First-principles data

TlBiSe$_{2}$ in R-3m, No. 166, external pressure of 6 GPa
functional: DFT (r2SCAN)
volume: 26.9 Å³ per atom

ordered Bi$_{2}$Se$_{0.5}$Te$_{2.5}$ in Cm, No. 8, external pressure of 4 GPa
functional: rev-vdW-DF2
volume: 29.9 Å³ per atom

Ba$_{4}$PdO$_{6}$ in R-3c, No. 167
functional: DFT (PBE)
hole mass (harmonic mean over directions): 1.410 m_e

SnZnO$_{2}$ in P3m1, No. 156
functional: SevenNet-0 (machine-learned potential)
remark: without LO-TO splitting
highest zone-center phonon: 443 cm⁻¹

AgNbO$_{3}$ in R3c, No. 161
functional: DFT (r2SCAN)
volume: 12.3 Å³ per atom
lab value: AgNbO3 (Pbcm): volume = 12.15 Å³/atom (292 K, diffraction)

Ga$_{3}$N$_{2}$As in P3m1, No. 156, at the lattice parameters of Ga$_{3}$N$_{2}$P
functional: DFT (PBEsol)
remark: doubtful
density of states within about 0.4 eV of the Fermi level: 0.120 states/eV per atom

YGaAl2N4 in Cm
functional: r2SCAN+rVV10
calculated band gap: 2.60 eV

CoNi$_{2}$Pd in Cmmm, No. 65
functional: DFT (PBEsol)
magnetic moment: 0.89 μB per atom

TiSiO$_{4}$ in P2, No. 3
functional: revTPSS
calculated smallest direct gap: 3.974 eV

Ge3Si in R3m, +1.2% biaxial strain in the (11-20) plane
functional: GFN1-xTB (tight binding)
remark: without LO-TO splitting
highest zone-center phonon: 317 cm⁻¹

CsCl-type ZrPd
functional: WC
density of states within about 0.2 eV of the Fermi level: 1.173 states/eV per atom
mean Fermi velocity: 4.846 10⁵ m/s

ordered Zr$_{0.5}$Hf$_{0.5}$MoSi$_{2}$ in Pmm2, No. 25
functional: DFT (r2SCAN)
density of states within about 0.2 eV of the Fermi level: 0.490 states/eV per atom

Fe$_{2}$CoNiB$_{2}$ in Pma2, No. 28, under biaxial strain of +1% in the (001) plane
functional: DFT (PBEsol)
lattice constant a: 4.232 Å
lattice constant b: 4.993 Å
lattice constant c: 4.903 Å
density: 8.043 g/cm³
mean distance to the nearest neighbour: 2.115 Å
shortest distance from Ni to its first shell of neighbours: 2.130 Å

thortveitite-type In$_{2}$Ge$_{2}$O$_{7}$, +0.5% [001] uniaxial strain
functional: HSE06@PBE
calculated smallest direct gap: 3.756 eV
lab value: unstrained In2Ge2O7 (C2/m): band gap = 4.43 eV

HfGeO4 in P-4m2
functional: DFT (r2SCAN)
electron effective mass: 0.29 electron masses

hexagonal BN, external pressure of 6 GPa
functional: DFT (PBEsol)
calculated smallest direct gap: 2.982 eV
lab value: BN (hexagonal (layered), P63/mmc): smallest direct gap = 6.42 eV (film, 300 K, photocurrent excitation spectroscopy)

Ta$_{3}$VS$_{10}$ in P4mm, No. 99, external pressure of 4 GPa
functional: DFT (r2SCAN)
density of states within about 0.4 eV of the Fermi level: 0.376 states/eV per atom
spin polarisation near the Fermi level: 34.45 %

HgSnS$_{2}$ in P4mm, No. 99
functional: rev-vdW-DF2
formation energy: -0.18 eV per atom

PdMn in P4/mmm, No. 123
functional: BLYP
remark: doubtful: it includes the strain energy of another functional's geometry
formation energy: -0.24 eV per atom

Ga2AlAs3 in P3m1
functional: DFT-LDA
lowest optical phonon at the zone centre (negative if imaginary): 55.46 cm⁻¹

GeHf$_{2}$O$_{6}$ in C222, No. 21
functional: DFT (PBE)
formation energy: -2.72 eV per atom

ordered Sc$_{0.5}$Al$_{0.5}$N in P-6m2, No. 187
functional: DFT (PBE)
volume: 11.9 Å³ per atom

wurtzite BeSe
functional: revPBE+D3(BJ)
static dielectric constant: 7.4

Au$_{2}$PdIn$_{3}$Sn$_{6}$ in Cm, No. 8
functional: DFT (PBEsol)
volume: 24.9 Å³ per atom

ordered Sn$_{0.5}$Si$_{2.5}$N$_{4}$ in R-3m, No. 166
functional: DFT (PBEsol)
shear modulus (Hill average): 211.3 GPa
Young's modulus (Hill average): 504.1 GPa
elastic constant C11: 583.7 GPa
elastic constant C12: 137.2 GPa
elastic constant C13: 101.5 GPa

ordered In$_{0.25}$Ga$_{0.75}$P$_{0.5}$As$_{0.5}$ in Pmm2, No. 25, under biaxial strain of +1% in the (001) plane
functional: GW (G₀W₀@PBEsol)
calculated band gap: 1.23 eV

SrPbSn$_{2}$O$_{6}$ in Pmm2, No. 25
functional: DFT (PBE)
electron effective mass: 0.23 electron masses

AgLiS in Cmcm, No. 63
functional: DFT-LDA
mean electronic relative permittivity: 7.250
long-wavelength refractive index (mean over directions): 2.692

ordered W$_{0.5}$Mo$_{0.5}$O$_{2}$ in Cm, No. 8
functional: DFT (r2SCAN)
calculated band gap: 0.90 eV

SrGa2O4 in Cc
functional: DFT-LDA
electron effective mass: 0.35 electron masses

Hf$_{2}$W$_{2}$AlC$_{3}$ in P-3m1, No. 164, under biaxial strain of +3% in the (0001) plane
functional: DFT (r2SCAN)
density of states within about 0.4 eV of the Fermi level: 0.305 states/eV per atom
mean in-plane stress, positive in tension: 12.26 GPa

PtP2SnSe6 in C2, +1% uniaxial strain along [001]
functional: rev-vdW-DF2
electron effective mass: 0.53 electron masses